Computed values

## WO2, isolated sheet
PET-MAD-S 1.6 (machine-learned potential) results
average in-plane Young's modulus of the sheet: 230.9 N/m

## Hf2TiGeO8 in P2, +0.75% uniaxial strain along [001]
r²SCAN results
mean atomic volume: 12.4 A^3/atom

## trigonal Li2ZrF6, (0001) in-plane biaxial strain of +1%
LDA results
remark: doubtful
me*: 4.31 m_0

## CrN in P-6m2, no. 187, (11-20) in-plane biaxial strain of -1.2%
PET-OMAD-S (machine-learned potential) results
mean atomic volume: 7.7 A^3/atom
measured: unstrained CrN (Fm-3m): volume 8.92 Å³/atom (diffraction)

## TaCu in C2/m, +2% biaxial strain in the (010) plane
optB88-vdW results
calculated VBM–CBM gap: 0.00 eV

## Ag4In4Se7S in R3m, no. 160
PBEsol results
formation enthalpy: -0.33 eV/atom

## BaCaLuAsO6 in P42/mmc, no. 131, (001) in-plane biaxial strain of +2%
PBE+D3 results
calculated VBM–CBM gap: 2.66 eV

## Th2Cu in I4/mcm
r²SCAN+rVV10 results
mean atomic volume: 25.0 A^3/atom
measured: volume 26.00 Å³/atom (diffraction)

## HfTiGe2Si2 in C2, +2.4% biaxial strain in the (001) plane
MACE-MPA-0 (machine-learned potential) results
mean atomic volume: 16.6 A^3/atom

## Li9P2N in R-3m, no. 166, (10-10) in-plane biaxial strain of +1.5%
optB86b-vdW results
hole effective mass (harmonic mean over directions): 0.949 m_0

## Ag3Cu3Al2 in R-3m, no. 166
PBEsol results
lattice parameter a: 4.303 Å
lattice parameter c: 21.19 Å
density ρ: 8.330 g/cm^3
avg. NN distance rNN: 2.575 Å
distance from copper to the closest atom in its first coordination shell: 2.527 Å
longest Cu–neighbour distance in the first coordination sphere: 3.194 Å

## Cu2Mn2AsSb in P21/m, no. 11
PBE results
average DOS within approximately ±0.4 eV of the Fermi level: 0.600 states/eV per atom
spin polarization around the Fermi energy: -37.09 %
maximum site-projected spin moment: 3.472 μB

## C5Si in P3m1, +1.5% biaxial strain in the (0001) plane
PBEsol results
hole effective mass (harmonic mean over directions): 0.519 m_0
elastic strain energy: 7.598 meV/atom
average in-plane stress (tensile positive): 11.20 GPa

## Ru2NiSi6 in Immm, no. 71
optB88-vdW results
formation enthalpy: -0.25 eV/atom

## NaAuHg in P-6m2, no. 187
PBE results
B0: 29 GPa

## InGa2P3 in Imm2
HSE06@PBE results
calculated VBM–CBM gap: 2.10 eV

## KMgNiO6I in P312
CHGNet 0.3.0+D3(BJ) (machine-learned potential) results
mean atomic volume: 15.0 A^3/atom

## LiNbO3 in R3m
GW (G₀W₀@LDA) results
calculated VBM–CBM gap: 4.44 eV
measured: LiNbO3 (R3c): band gap 4.19 eV (ultraviolet reflectivity)

## Ba2FeSnO6 in Pmmm, no. 47
r²SCAN results
average DOS within approximately ±0.4 eV of the Fermi level: 0.060 states/eV per atom
spin polarization around the Fermi energy: 46.01 %
maximum site-projected spin moment: 3.664 μB

## Tl3AlGa2S3Se3 in Cm
LDA results
remark: doubtful: it includes the strain energy of another functional's geometry
formation enthalpy: -0.40 eV/atom

## KCaBi in P4/nmm, no. 129
PBEsol+D3(BJ) results
calculated VBM–CBM gap: 1.17 eV

## Ti4C3 in R-3m, no. 166, (10-10) in-plane biaxial strain of +1.5%
GFN1-xTB (tight binding) results
remark: doubtful: it relaxed to a cell whose proportions differ from the given one's by over 8%
mean atomic volume: 12.5 A^3/atom

## Ni4InBi in P-6m2, no. 187
LDA results
average DOS within approximately ±0.2 eV of the Fermi level: 0.755 states/eV per atom

## Ta3V7Ge6 in P-62m, no. 189, (10-10) in-plane biaxial strain of +1.5%
SevenNet-0 (machine-learned potential) results
mean atomic volume: 15.1 A^3/atom